First-principles data

| Formula | Symmetry | System | Method | Result | measured |
|---|---|---|---|---|---|
| NaGaCl4 | P212121 | - | r2SCAN meta-GGA | calculated smallest direct gap 5.08 eV | - |
| LiBiBr4 | C2/m | - | r2SCAN meta-GGA | incompressibility 10 GPa | - |
| Cu6ZnAl6 | Immm | (001) surface, slab: large | r2SCAN meta-GGA | E_ad of H using r²SCAN -0.393 eV | - |
| Bi3AlS6 | P21/m | - | r2SCAN+rVV10 | magnetic moment per atom 0.00 μ_B/atom | - |
| BaSnO2 | C2/c | - | r2SCAN meta-GGA | density ρ 6.23 g cm⁻³; decomposition energy ΔE_d (compound minus competing phases) 148 meV per atom; cohesive energy 4.88 eV atom⁻¹ | - |
| MoZnAl2 | I4/mmm | (101) surface | r2SCAN meta-GGA | work function Φ 4.64 eV | - |
| ErNiSi2 | Cmcm | - | r2SCAN meta-GGA | atomic volume 15.8 Å3/atom | volume = 15.99 Å³/atom (295 K, diffraction) |
| Ba2Ni2Si | R-3m | (0001) surface | RPBE | E_ads(H) from RPBE -0.56 eV; E_ads of CO (RPBE) -0.728 eV; RPBE adsorption energy difference ΔE_H − ΔE_CO 0.17 eV | - |
| MgCl6 | C2/m | (11-1) surface | r2SCAN+rVV10 | surface energy per unit area 0.23 J m-2 | - |
| Ti2Ta3Mo4 | I4/mmm | - | DFT-LDA | formation energy per atom -0.12 eV atom⁻¹ | - |
| LiTaO2 | P63/mmc | - | DD-r2SCANH with spin-orbit coupling | calculated VBM–CBM gap 2.66 eV | - |
| La16RePd15Sb32 | I-42m | - | r2SCAN+rVV10 | atomic volume 25.6 Å3/atom | - |
| corundum-type In2O3 | R-3c | (11-20) surface | r2SCAN meta-GGA | surface energy per unit area 1.52 J m-2 | - |
| Hf6CN5 | C2/m | dilute Bi solute | r2SCAN meta-GGA | Bi solution energy E_sol 5.70 eV; enthalpy of dissolution per Bi atom at saturation 5.70 eV; lattice volume change per dissolved bismuth atom 9.2 Å³ | - |
| ScCoNiSn | F-43m | - | r2SCAN meta-GGA | shear modulus G 77 GPa; E 194 GPa | - |
| LaTi2Rh2 | I4/mmm | - | r2SCAN meta-GGA | magnetic moment per atom 0.00 μ_B/atom | - |
| CaPdAs | Pnma | - | HSE06 hybrid DFT | calculated VBM–CBM gap 0.00 eV | - |
| Ca2CuAg | Amm2 | (013) surface, slab: large | RPBE | E_ads(H) from RPBE -0.499 eV | - |
| Pb27TiSn8Te36 | Pmm2 | - | r2SCAN+rVV10 | shear modulus G 25 GPa; E 63 GPa | - |
| Y5Pd2Te2 | Cmce | - | r2SCAN meta-GGA | incompressibility 63 GPa | - |
| Ta4AlC3 | P63/mmc | dilute Sr solute | r2SCAN meta-GGA | Sr solution energy E_sol 1.94 eV; enthalpy of dissolution per Sr atom at saturation 2.62 eV; lattice volume change per dissolved strontium atom 10.1 Å³ | - |
| cubic RuO4 | - | - | r2SCAN+rVV10 | atomic volume 14.3 Å3/atom | - |
| Pd7Au | Fm-3m | (100) surface | r2SCAN meta-GGA | surface energy per unit area 1.68 J m-2 | - |
| NbWO5 | P-1 | - | HSEsol | atomic volume 11.7 Å3/atom | - |